{"compound": "Ge2Si3", "space_group": "R3m", "method": "GFN1-xTB (tight binding)", "average volume per atom [A^3/atom]": 22.9}
{"compound": "Mg2Au4SeS7", "space_group": "P1, No. 1", "method": "PBEsol", "average volume per atom [A^3/atom]": 19.2}
{"compound": "Pb4HgS3Se2", "space_group": "I4mm", "method": "r2SCAN", "average volume per atom [A^3/atom]": 26.8}
{"compound": "Ta3B4", "space_group": "Immm, No. 71", "measured": "volume 10.30 Å³/atom (diffraction)", "method": "PET-OMAD-S (machine-learned potential)", "average volume per atom [A^3/atom]": 10.2}
{"compound": "Sc4Nb3VSi4", "space_group": "I-42m", "method": "MACE-MPA-0 (machine-learned potential)", "average volume per atom [A^3/atom]": 18.0}
{"compound": "La4S2TeSeH4", "space_group": "C2/m, No. 12", "method": "PET-MAD-S 1.6 (machine-learned potential)", "average volume per atom [A^3/atom]": 19.8}
{"compound": "BeZnS2", "space_group": "P-4m2, No. 115", "method": "PBEsol+D3(BJ)", "average volume per atom [A^3/atom]": 16.2}
{"compound": "Y6Pd2LiHg3", "space_group": "I4mm", "method": "r2SCAN+SOC", "average volume per atom [A^3/atom]": 23.8}
{"compound": "AlN (aluminium nitride)", "space_group": "Fm-3m, No. 225", "measured": "AlN (P63mc): volume 10.43 Å³/atom (diffraction)", "method": "mBEEF", "average volume per atom [A^3/atom]": 8.1}
{"compound": "ScNi4Au", "space_group": "F-43m, No. 216", "system": "+3.6% uniaxial strain along [111]", "method": "SOGGA", "average volume per atom [A^3/atom]": 12.8}
{"compound": "B19 MoRh", "method": "PBEsol", "average volume per atom [A^3/atom]": 14.3}
{"compound": "Cs3RbNa2As2", "space_group": "P3m1", "method": "PBEsol", "average volume per atom [A^3/atom]": 37.9}
{"compound": "NbCoSi", "space_group": "F-43m, No. 216", "method": "PBEsol", "average volume per atom [A^3/atom]": 14.4}
{"compound": "Ca4SnN4", "space_group": "P-1", "method": "PBEsol", "average volume per atom [A^3/atom]": 16.3}
{"compound": "Cs2ZnSiTe4", "space_group": "I-42m, No. 121", "method": "PET-OMat-S+D3(BJ) (machine-learned potential)", "average volume per atom [A^3/atom]": 35.7}
{"compound": "B31 nickel monosilicide", "system": "+1% biaxial strain in the (100) plane", "measured": "unstrained NiSi (Pnma): volume 12.15 Å³/atom (diffraction)", "method": "PBEsol", "average volume per atom [A^3/atom]": 11.9}
{"compound": "In4BiSb2Se", "space_group": "I-42m, No. 121", "method": "PET-OMAD-S (machine-learned potential)", "average volume per atom [A^3/atom]": 34.7}
{"compound": "LiSi (lithium monosilicide)", "space_group": "P3m1, No. 156", "measured": "LiSi (I41/a): volume 15.70 Å³/atom (293 K, diffraction)", "method": "rev-vdW-DF2", "average volume per atom [A^3/atom]": 17.6}
{"compound": "CdHg2Zn3S6", "space_group": "P3m1", "method": "vdW-DF-cx", "average volume per atom [A^3/atom]": 22.7}
{"compound": "SrP", "space_group": "P-62m, No. 189", "measured": "volume 28.14 Å³/atom (diffraction)", "method": "r2SCAN", "average volume per atom [A^3/atom]": 28.5}
{"compound": "ScRhGa", "space_group": "P-6m2, No. 187", "method": "r2SCAN", "average volume per atom [A^3/atom]": 16.7}
{"compound": "AgZn2AlTe4", "space_group": "I-42m, No. 121", "method": "optPBE-vdW", "average volume per atom [A^3/atom]": 30.9}
{"compound": "Cd4Bi", "space_group": "P-3m1, No. 164", "method": "PET-OMat-S (machine-learned potential)", "average volume per atom [A^3/atom]": 25.6}
{"compound": "Ca2Au", "space_group": "Cmce, No. 64", "method": "rev-vdW-DF2", "average volume per atom [A^3/atom]": 33.0}
{"compound": "TaNb2Ru", "space_group": "F-43m, No. 216", "method": "LDA", "average volume per atom [A^3/atom]": 15.9}
{"compound": "Cs4TlCl5", "space_group": "I4, No. 79", "system": "-2.4% uniaxial strain along [100]", "method": "r2SCAN", "average volume per atom [A^3/atom]": 40.6}
{"compound": "TaPt8", "space_group": "I4/mmm, No. 139", "method": "EAM (force field)", "average volume per atom [A^3/atom]": 15.4}
{"compound": "CsHO", "space_group": "Cmc21, No. 36", "method": "r2SCAN", "average volume per atom [A^3/atom]": 18.6}
{"compound": "Cs2KAlCl6", "space_group": "Fm-3m, No. 225", "method": "LDA", "average volume per atom [A^3/atom]": 27.3}
{"compound": "Mg3Ga", "space_group": "Pm-3m", "method": "LDA", "average volume per atom [A^3/atom]": 19.2}
{"compound": "InGa3As4", "space_group": "P-4m2", "method": "MS2", "average volume per atom [A^3/atom]": 24.0}
{"compound": "Al3PBiSb", "space_group": "P3m1, No. 156", "method": "r2SCAN", "average volume per atom [A^3/atom]": 27.1}